With hybrid DFT (HSE06), we obtain for Sn3SbO4F3 in R3 a theoretical lowest direct bandgap of 4.064 eV.
Calculations on Y6Ir4AgAu in I4/mmm with hybrid DFT (HSE06) yield a density of states N(E) averaged over approximately EF ± 0.4 eV of 0.463 states/eV per atom.
Calculations on orthorhombic MgIr2Pb2 in Pmmn (on the lattice of MgIr2Sn2) with DFT-PBEsol yield a density of states N(E) averaged over approximately EF ± 0.2 eV of 0.424 states/eV per atom.
Calculations on Ta5Cr3 in P4/mmm with DFT-PBEsol yield a bulk modulus B0 of 226 GPa.
With hybrid DFT (HSE06), we obtain for rhombohedral CsNa2As in R-3m a theoretical lowest direct bandgap of 0.643 eV and a relative total energy (Pmmn phase taken as zero) of 24.35 meV per atom.
With DFT (LDA), we obtain for orthorhombic TiMnPdCd in Pmmm (+1.5% biaxial strain in the (010) plane) (remark: doubtful) a density of states N(E) averaged over approximately EF ± 0.2 eV of 0.833 states/eV per atom, an average electron speed at the Fermi level of 2.612 10⁵ m/s, an electron spin polarization in an energy window around EF of -56.18 % and a largest atomic spin magnetic moment of 2.282 Bohr magnetons.
With MACE-MPA-0 (machine-learned potential), we obtain for tetragonal FeAg12In3 in P4/mmm a lowest optical phonon frequency at Γ (imaginary shown as negative) of 34.66 cm-1.
With hybrid DFT (HSE06), we obtain for rhombohedral ordered SnS0.6Se0.2Te0.2 in R3m a theoretical band gap Eg of 0.3 eV.
With PET-OMAD-S (machine-learned potential), we obtain for cubic Zn4P in Pm-3m a lowest optical phonon frequency at Γ (imaginary shown as negative) of -98.97 cm-1.
Calculations on β-acetonitrile (C2H3N) in Cmc21 (at 3 GPa) with rVV10 yield a hole effective mass (harmonic mean over directions) of 1.364 m_e.
When NbO2 (I41/a) is measured, the volume is 11.72 Å³/atom (diffraction). With SOGGA11, we obtain for cubic NbO2 in Pa-3 an atomic volume of 11 Å^3/atom.
Calculations on tetragonal AuSn5Sb4 in I4/mmm with MGGAC yield a theoretical band gap Eg of 0.0 eV.
With DFT (r2SCAN), we obtain for BiSbO2Se in Cmmm a longest center-to-vertex distance in the Bi coordination polyhedron of 2.365 Å.
With M11, we obtain for Cu2SiSe3 in P21/c (-0.75% biaxial strain in the (001) plane) a theoretical lowest direct bandgap of 6.720 eV.
Calculations on monoclinic HgSb2SeSCl2 in Cm (+2% biaxial strain in the (100) plane, other dimensions held) with DFT (r2SCAN) yield an energy difference ΔE with respect to the unstrained lattice of 2.501 meV per atom and a ⟨σ∥⟩ (tension positive) of 0.766 GPa.
With PBEsol+D3, we obtain for tetragonal La in I4/mmm a density of states N(E) averaged over approximately EF ± 0.2 eV of 1.759 states/eV per atom and an average electron speed at the Fermi level of 4.453 10⁵ m/s.